- TiO (titanium(II) oxide) in P6̄2m, hexagonal, double counting: fixed, kelvin: 600: PBEsol+DMFT at 600 K with a fixed double counting, paramagnetic theoretical paramagnetic-phase band gap from dynamical mean-field theory 0.0 eV, m*/m_band (DMFT) 1.2, Sommerfeld coefficient γ per formula unit from DMFT 0.50 mJ/(mol K²), largest long-lived local moment along one axis in paramagnetic DMFT 0.1 μB, max. local √⟨m_z²⟩ (DMFT) 1.50 μB
- Zr₂FeCoSb₂ in P4̄m2, tetragonal, j: 0.41, double counting: fixed, kelvin: 600: PBEsol+DMFT at 600 K with J = 0.41 eV and a fixed double counting, paramagnetic theoretical paramagnetic-phase band gap from dynamical mean-field theory 0.0 eV, m*/m_band (DMFT) 1.5, Sommerfeld coefficient γ per formula unit from DMFT 21.3 mJ/(mol K²), largest long-lived local moment along one axis in paramagnetic DMFT 0.6 μB, max. local √⟨m_z²⟩ (DMFT) 1.65 μB
- paramontroseite vanadium(IV) oxide, double counting: following, kelvin: 300: PBEsol+DMFT at 300 K, paramagnetic theoretical paramagnetic-phase band gap from dynamical mean-field theory 0.0 eV, m*/m_band (DMFT) 2.4, Sommerfeld coefficient γ per formula unit from DMFT 31.4 mJ/(mol K²), largest long-lived local moment along one axis in paramagnetic DMFT 0.6 μB, max. local √⟨m_z²⟩ (DMFT) 1.59 μB [measured: VO2 (monoclinic, P21/c): band gap = 0.7 eV (low-temperature semiconducting phase)]
- Mn₄AsTe₃ in P6̄m2, hexagonal, double counting: following, kelvin: 600: PBEsol+DMFT at 600 K, paramagnetic theoretical paramagnetic-phase band gap from dynamical mean-field theory 0.0 eV, largest long-lived local moment along one axis in paramagnetic DMFT 4.7 μB, max. local √⟨m_z²⟩ (DMFT) 4.73 μB
- MnNi2Zn2 in P4/m, double counting: fixed, kelvin: 600: PBEsol+DMFT at 600 K with a fixed double counting, paramagnetic theoretical paramagnetic-phase band gap from dynamical mean-field theory 0.0 eV, largest long-lived local moment along one axis in paramagnetic DMFT 3.5 μB, max. local √⟨m_z²⟩ (DMFT) 3.65 μB
- CoPt₂Se₄ in C2/m, monoclinic, double counting: fixed, kelvin: 600: PBEsol+DMFT at 600 K with a fixed double counting, paramagnetic theoretical paramagnetic-phase band gap from dynamical mean-field theory 0.0 eV, m*/m_band (DMFT) 2.9, Sommerfeld coefficient γ per formula unit from DMFT 39.3 mJ/(mol K²), largest long-lived local moment along one axis in paramagnetic DMFT 1.2 μB, max. local √⟨m_z²⟩ (DMFT) 1.73 μB
- Y₆Co₆Ni₁₆Al in Fm3̄m, cubic, double counting: fixed, kelvin: 600: PBEsol+DMFT at 600 K with a fixed double counting, paramagnetic theoretical paramagnetic-phase band gap from dynamical mean-field theory 0.0 eV, m*/m_band (DMFT) 2.0, Sommerfeld coefficient γ per formula unit from DMFT 114.8 mJ/(mol K²), largest long-lived local moment along one axis in paramagnetic DMFT 0.9 μB, max. local √⟨m_z²⟩ (DMFT) 1.60 μB
- Li₂FeN₂ in Ibam, orthorhombic, double counting: following, kelvin: 600: PBEsol+DMFT at 600 K, paramagnetic theoretical paramagnetic-phase band gap from dynamical mean-field theory 0.0 eV, m*/m_band (DMFT) 2.2, Sommerfeld coefficient γ per formula unit from DMFT 14.1 mJ/(mol K²), largest long-lived local moment along one axis in paramagnetic DMFT 1.2 μB, max. local √⟨m_z²⟩ (DMFT) 2.15 μB
- CrSbS₃ (chromium antimony trisulfide) in Pnma, orthorhombic, double counting: following, kelvin: 600: PBEsol+DMFT at 600 K, paramagnetic theoretical paramagnetic-phase band gap from dynamical mean-field theory 1.2 eV, largest long-lived local moment along one axis in paramagnetic DMFT 3.1 μB, max. local √⟨m_z²⟩ (DMFT) 3.33 μB [measured: CrSbS3 (Pnma): band gap = 0.9 eV (resistivity against temperature)]
- MnSbF₈ in C2, monoclinic, double counting: following, kelvin: 600: PBEsol+DMFT at 600 K, paramagnetic theoretical paramagnetic-phase band gap from dynamical mean-field theory 3.7 eV, largest long-lived local moment along one axis in paramagnetic DMFT 3.9 μB, max. local √⟨m_z²⟩ (DMFT) 3.98 μB
- Rb₂NiPdF₆ in P4/mmm, tetragonal, double counting: following, kelvin: 600: PBEsol+DMFT at 600 K, paramagnetic theoretical paramagnetic-phase band gap from dynamical mean-field theory 3.6 eV, largest long-lived local moment along one axis in paramagnetic DMFT 1.9 μB, max. local √⟨m_z²⟩ (DMFT) 1.95 μB
- SrLaNi₂O₄ in I4/mmm, tetragonal, double counting: following, kelvin: 600: PBEsol+DMFT at 600 K, paramagnetic theoretical paramagnetic-phase band gap from dynamical mean-field theory 0.0 eV, m*/m_band (DMFT) 2.5, Sommerfeld coefficient γ per formula unit from DMFT 21.8 mJ/(mol K²), largest long-lived local moment along one axis in paramagnetic DMFT 0.5 μB, max. local √⟨m_z²⟩ (DMFT) 1.13 μB